{"compound": "Ruddlesden-Popper Ba₃Zr₂S₇", "space_group": "I4/mmm, #139", "method": "hybrid DFT (HSE06)", "computed band gap [eV]": 1.27, "experimental value": "Ba3Zr2S7 (P42/mnm): band gap = 1.28 eV (single crystal, 295 K, photoluminescence peak)"}
{"compound": "Sr12Fe8O27", "space_group": "P-1", "method": "r²SCAN+U", "computed band gap [eV]": 0.00}
{"compound": "SrMgBi₂", "space_group": "I4/mmm, #139", "method": "r²SCAN+rVV10", "computed band gap [eV]": 0.00}
{"compound": "Sc₂Ti₂O₇", "space_group": "Fd3̄m, #227", "method": "hybrid DFT (HSE06)", "computed band gap [eV]": 3.97}
{"compound": "YInS₃", "space_group": "Pnma, #62", "method": "DFT (r2SCAN)", "computed band gap [eV]": 2.13}
{"compound": "GdTiSbO₆", "space_group": "P312, #149", "method": "r²SCAN+U", "computed band gap [eV]": 3.48}
{"compound": "Ti₃SiN₄", "space_group": "Pm3̄m, #221", "method": "hybrid DFT (HSE06)", "computed band gap [eV]": 0.00}
{"compound": "xenotime-type ScPO₄", "method": "hybrid DFT (HSE06)", "computed band gap [eV]": 6.73, "experimental value": "optical gap = 7.5 eV (powder, exciton peak in VUV luminescence excitation spectrum)"}
{"compound": "Ti₃W₂O₁₂", "space_group": "Pbcn, #60", "method": "hybrid DFT (HSE06)", "computed band gap [eV]": 3.73}
{"compound": "K₃Tl(TeO₃)₂", "space_group": "P3̄, #147", "method": "hybrid DFT (HSE06)", "computed band gap [eV]": 3.97}
{"compound": "Li₃V₄O₁₂", "space_group": "P1, #1", "method": "hybrid DFT (HSE06)", "computed band gap [eV]": 2.10}
{"compound": "YV3O9", "space_group": "P21/m", "method": "hybrid DFT (HSE06)", "computed band gap [eV]": 4.28}
{"compound": "Ag₃Pb₂Cl₇", "space_group": "Cm, #8", "method": "DD-r²SCANH with spin-orbit coupling", "computed band gap [eV]": 3.82}
{"compound": "Li5YS4", "space_group": "P2/m", "method": "hybrid DFT (HSE06)", "computed band gap [eV]": 3.48}
{"compound": "Cu2ZnSiTeSe3", "space_group": "P1", "method": "r²SCANh", "computed band gap [eV]": 1.73}
{"compound": "AgGeSiP₃", "space_group": "Cc, #9", "method": "hybrid DFT (HSE06)", "computed band gap [eV]": 0.57}
{"compound": "SrBiSe₂F", "space_group": "P4/nmm, #129", "method": "optB86b-vdW", "computed band gap [eV]": 0.66}
{"compound": "Ca₂Pt₇InP₃", "space_group": "I4̄m2, #119", "method": "DFT (r2SCAN)", "computed band gap [eV]": 0.00}
{"compound": "chalcopyrite CdGeAs₂", "method": "hybrid DFT (HSE06)", "computed band gap [eV]": 0.44, "experimental value": "band gap = 0.53 eV"}
{"compound": "KGe", "space_group": "I4₁/acd, #142", "method": "hybrid DFT (HSE06)", "computed band gap [eV]": 1.48}
{"compound": "Sr₂SnO₄", "space_group": "Pbam, #55", "method": "DFT (r2SCAN)", "computed band gap [eV]": 3.10, "experimental value": "Sr2SnO4 (Cmce): optical gap = 4.6 eV (roughly, at an unstated temperature, by optical absorption)"}
{"compound": "Ba₂CuO₂Br", "space_group": "R3̄m, #166", "method": "hybrid DFT (HSE06)", "computed band gap [eV]": 3.90}
{"compound": "enargite-type Cu₃PS₄", "method": "hybrid DFT (HSE06)", "computed band gap [eV]": 2.27}
{"compound": "LiPrSb", "space_group": "P4/nmm, #129", "method": "DFT (r2SCAN)", "remark": "4f levels left out", "computed band gap [eV]": 0.00}